DFT results

According to revPBE, LaSb5O12 (space group R-3m) has an average electron effective mass of 1.10 mₑ.

At the PBEsol level, strontium scandium hafnium oxide (SrSc2HfO6) (space group R32, no. 155) (12 GPa) shows a cell parameter a of 5.526 angstrom, a length of lattice vector c of 13.15 angstrom, a density of 6.476 g/cc, a mean nearest-neighbour (NN) spacing of 2.012 angstrom and a ⟨d⟩ from the Sc site to its 6 NNs of 2.037 angstrom.

According to PBEsol, a sheet of Pb2Sn2I7Br (+4% biaxial strain in its plane) (remark: doubtful) has a conduction band minimum below the vacuum level of 4.23 eV.

According to PBEsol, LaHfNO2 (space group Pmma) (on the lattice of LaTiNO2) has an average electron effective mass of 0.47 mₑ.

According to PBE, Ga6AlP7 (space group R3m) has an E_form of -0.45 eV atom⁻¹.

According to PBEsol, tungsten sulfide (WS3) (space group Pm-3m, no. 221) has a density of 4.663 g/cc, a mean nearest-neighbour (NN) spacing of 2.319 angstrom, a cell parameter a of 4.637 angstrom and a ⟨d⟩ from the S site to its 2 NNs of 2.319 angstrom.

At the PBE level, TaSi3C4 (space group P3m1, no. 156) shows an electronic density of states near the Fermi level (within about 0.4 eV) of 0.150 states/eV per atom.

According to PBEsol, Cd2HgTe3 (space group I-4m2) (-0.8% biaxial strain in the (001) plane) has a V/N of 34.2 Å^3/atom.

According to r2SCAN+D3(BJ), Si3P4 (space group P31c, no. 159) (remark: doubtful: it includes the strain energy of another functional's geometry) has an E_form of -0.03 eV atom⁻¹.

At the PBEsol level, the Au-Ag-In compound AuAg9In2 (space group Cmmm, no. 65) (-0.8% uniaxial strain parallel to [100]) (remark: doubtful) shows a strain energy per atom of 0.512 meV atom⁻¹.

According to r2SCAN, Sn2C3Si3 (space group P3m1, no. 156) has a density of 4.278 g/cc, a mean nearest-neighbour (NN) spacing of 2.039 angstrom, a cell parameter a of 3.657 angstrom, a length of lattice vector c of 11.99 angstrom and a ⟨d⟩ from the C site to its 4 NNs of 2.067 angstrom.

At the GFN1-xTB (tight binding) level, GeSi4 (space group R3m) shows a V/N of 22.4 Å^3/atom.

According to GFN1-xTB (tight binding), Al4SbAs3 (space group P-43m, no. 215) (lattice parameters set to Ga4SbAs3 values) has a G_VRH of 21.91 GPa, an E_VRH of 54.74 GPa, an elastic stiffness constant C11 of 57.66 GPa, an elastic stiffness constant C12 of 25.76 GPa, an elastic stiffness constant C44 of 27.10 GPa and a Poisson's ratio (Hill) of 0.249.

According to PBE+D3, gallium phosphide (GaP) (-1% uniaxial strain parallel to [110]) has a V/N of 20.3 Å^3/atom. Measurements on unstrained GaP (F-43m) find a volume of 20.24 Å³/atom (diffraction).

According to PBEsol, Ge3SiO8 (space group C2/m, no. 12) has a min. O–1NN distance of 1.787 angstrom and a first-shell O bond distance (max.) of 1.924 angstrom.

According to B3LYP, SbBN2 (space group C2/m) (-1.2% biaxial strain in the (100) plane) has a computed band-gap energy of 0.98 eV.

According to LDA, a sheet of InSe (-1.5% biaxial strain in its plane) has a VBM depth below vacuum of 6.14 eV.

At the PET-OMat-S (machine-learned potential) level, Fe3MnPtNi (space group P4mm) (-1.5% biaxial strain in the (001) plane) shows a strain energy per atom of 5.039 meV atom⁻¹ and a mean in-plane normal stress in the tension-positive convention of -4.965 GPa.

According to PBE+U, NaLiNi2O4 (space group Imma) has a maximum site-projected spin moment of 1.680 μ_B.

According to MACE-MPA-0 (machine-learned potential), VO2 (space group Pnma) (+1.8% shear strain between [100] and [001]) (remark: doubtful: it relaxed to a cell whose proportions differ from the given one's by over 8%) has a strain energy per atom of 0.361 meV atom⁻¹ and a shearing stress of 0.376 GPa.

At the PW91 level, β-cristobalite SiO2 (space group I-42d, no. 122) (ε_biax = +1% in the (001) plane, all other strains zero) shows a strain energy per atom of 0.317 meV atom⁻¹ and a mean in-plane normal stress in the tension-positive convention of 0.589 GPa.

According to PBEsol, Al2In2S3Se (space group Pm, no. 6) (+0.75% (010) biaxial strain) has a V/N of 22.4 Å^3/atom.

At the PBEsol level, tin silicide (SnSi3) (space group R3m, no. 160) (+1.5% (0001) biaxial strain) shows a strain energy per atom of 5.453 meV atom⁻¹ and a mean in-plane normal stress in the tension-positive convention of 2.398 GPa.

According to PBEsol, TaSiC2 (space group P3m1) (-1.2% biaxial strain in the (0001) plane) has a strain along the (0001) plane normal of 0.665 %.